## InAl2BP4 (space group Pm)
GFN1-xTB (tight binding) results
cell volume per atom: 20.1 Å³/atom

## Sn₃S₅Se (space group R3, no. 146)
PBE+D3(BJ) results
cell volume per atom: 23.1 Å³/atom

## WS₃ (space group P4/ncc, no. 130)
PET-OMat-S+D3(BJ) (machine-learned potential) results
cell volume per atom: 23.6 Å³/atom

## zincblende BSb
PBE results
cell volume per atom: 18.4 Å³/atom

## fcc Ca
vdW-DF-cx results
cell volume per atom: 39.9 Å³/atom
lab value: volume = 43.93 Å³/atom (298 K, diffraction)

## SnZnSSe (space group R3m)
rev-vdW-DF2 results
cell volume per atom: 26.1 Å³/atom

## In2GaAs2Sb (space group Imm2)
PBEsol results
cell volume per atom: 28.3 Å³/atom

## Ag₂CO₃ (space group P2₁/m, no. 11)
PBE results
cell volume per atom: 13.6 Å³/atom
lab value: volume = 12.57 Å³/atom (diffraction)

## ZnGaAlO₄ (space group Imma, no. 74)
SevenNet-l3i5 (machine-learned potential) results
cell volume per atom: 10.3 Å³/atom

## In₄B₄N₄As₃P (space group P3m1, no. 156)
PBEsol results
cell volume per atom: 14.5 Å³/atom

## ordered Ga₀.₅Al₀.₅P₀.₅Sb₀.₅ (space group R3m, no. 160)
PBEsol results
cell volume per atom: 24.5 Å³/atom

## Ga₆AsP₂Sb₃ (space group P31m, no. 157)
PBE results
cell volume per atom: 25.8 Å³/atom

## V₃Cr₃Si₂ (space group R32, no. 155)
r2SCAN results
cell volume per atom: 11.9 Å³/atom

## Ba2SrTiMoO8 (space group R3m)
PET-MAD-S 1.6 (machine-learned potential) results
cell volume per atom: 16.4 Å³/atom

## fluorite MgF₂
PET-MAD-S 1.6 (machine-learned potential) results
cell volume per atom: 9.9 Å³/atom
lab value: MgF2 (P42/mnm): volume = 10.88 Å³/atom (diffraction)

## ZnS (space group R3m)
PET-MAD-S 1.6 (machine-learned potential) results
cell volume per atom: 19.6 Å³/atom
lab value: ZnS (8-layer polytype, P63mc): volume = 19.71 Å³/atom (diffraction)

## ordered Mg₀.₅Zn₀.₅Cl₂ (space group C2/m, no. 12)
PBE+D3(BJ) results
cell volume per atom: 21.6 Å³/atom

## CaMgSi (space group Pnma, no. 62)
PBEsol results
cell volume per atom: 22.3 Å³/atom
lab value: volume = 22.68 Å³/atom (100 K, diffraction)

## Te (space group C2, no. 5)
LDA results
cell volume per atom: 31.4 Å³/atom
lab value: Te (P3221): volume = 33.77 Å³/atom (diffraction)

## rock-salt MgSe (space group Fm-3m)
rSCAN results
cell volume per atom: 20.3 Å³/atom

## NbSeTe (space group P6₃mc, no. 186)
PBE+D3(BJ) results
cell volume per atom: 23.3 Å³/atom

## InAlZnO4 (space group R3m)
LDA+U results
cell volume per atom: 10.9 Å³/atom

## Cs₆TeSF₂ (space group Fm3̄m, no. 225)
RPBE results
cell volume per atom: 41.9 Å³/atom

## α-MgH₂
SevenNet-l3i5 (machine-learned potential) results
cell volume per atom: 10.2 Å³/atom
lab value: volume = 10.27 Å³/atom (diffraction)